Simulation summary

Calculations on perovskite europium manganite with vdW-DF-cx yield a spin moment per Eu atom of 6.27 μB and a spin moment per Mn atom of 2.64 μB.

Calculations on rhombohedral cesium triiodogermanate with rev-vdW-DF2 yield a calculated band gap of 0.79 eV. Measurements on CsGeI3 (R3m) find a band gap of 1.6 eV.